First-principles data

Task: estimate the GGA-PBEsol result for substitutional Sc on the Ca site (Sc_Ca) in CaPtSi3 (space group I4mm, No. 107) (1 in 5).
Answer: substitution energy 0.4 eV

Task: estimate the PBE0 result for a neutral K monovacancy (V_K) (9-fold site) in K4CdP2 (space group R-3m, No. 166) (28-atom cell).
Answer: calculated gap between filled and empty levels 1.396 eV, net spin moment of the cell 1 μB and largest spin moment on one atom 0.119 μB

Q: What does PET-OMat-S (machine-learned potential) give for the Y2Sc2InN5 (100) surface (space group C2/m, No. 12) (4.8 Å film)?
A: The surface energy is 2.5 J/m2.

Task: estimate the PBEsol+U result for Sn substituting for Ge in MgCoGeO4 (space group Imma) (1 in 4).
Answer: calculated gap between filled and empty levels 1.271 eV

Task: estimate the r²SCAN result for TaMo3CN3 (space group P3m1, No. 156).
Answer: formation energy -0.5 eV/atom

Q: What does GGA-PBE give for Sr2N (space group R-3m, No. 166)?
A: The density of states within about 0.2 eV of the Fermi level is 0.322 states/eV per atom and the mean Fermi velocity is 4.662 10⁵ m/s.

Q: What does r²SCAN give for the (100) surface of Nb2CN (space group Imm2) (6.0 Å film)?
A: The work function is 4.0 eV.

Task: estimate the GFN1-xTB (tight binding) result for a neutral S monovacancy (V_S) (site 3 of 3) in a sheet of ordered PtSe0.25S1.75 (36-atom cell).
Answer: calculated widest gap near the Fermi level 0.826 eV and calculated gap between filled and empty levels 0.826 eV

Q: What does GGA-PBE give for Y2Sc3AlN6 (space group Pmmm, No. 47)?
A: The calculated band gap is 0.2 eV.

Q: What does MACE-MPA-0 (machine-learned potential) give for a neutral Al monovacancy (V_Al) (site 2 of 4) in ordered AlAs0.75Sb0.25 (space group Cm, No. 8) (under +1.2% of biaxial strain in the (10-10) plane (on the ordered crystal's own axes), 32-atom cell, from the pure elements)?
A: The formation energy is 3.3 eV.

Task: estimate the PET-MAD-S 1.6 (machine-learned potential) result for La2Sb (space group I4/mmm, No. 139).
Answer: formation energy -1.1 eV/atom
Measurements on La2Sb (I4/mmm) find a formation enthalpy of -293.8 kJ/mol (300 K, direct-reaction isoperibol calorimetry).

Q: What does WC give for the epsilon-Ag3Sn (100) surface (space group Pmmn, No. 59) (9.8 Å film) (remark: doubtful: it includes the strain energy of another functional's geometry)?
A: The surface energy is 0.8 J/m2.

Task: estimate the r2SCAN+rVV10 result for AuIn2 (space group P4/nmm, No. 129).
Answer: density of states within about 0.2 eV of the Fermi level 0.379 states/eV per atom

Q: What does GGA-PBE give for hexagonal GaP (under -1.5% of biaxial strain in the (0001) plane)?
A: The lattice constant a is 3.825 Å and the lattice constant c is 6.426 Å.
In experiments on GaP (P63mc), a = 3.839, c = 6.34 Å (nanostructure, powder X-ray diffraction).

Task: estimate the PBE0@PBE result for the Cs2PtC2 (11-20) surface (space group P-3m1, No. 164) (5.8 Å film).
Answer: ionization potential 2.2 eV

Q: What does GGA-PBE give for the L12 VPt3 (111) surface (6.8 Å film)?
A: The magnetic moment is 0.2 μB/atom.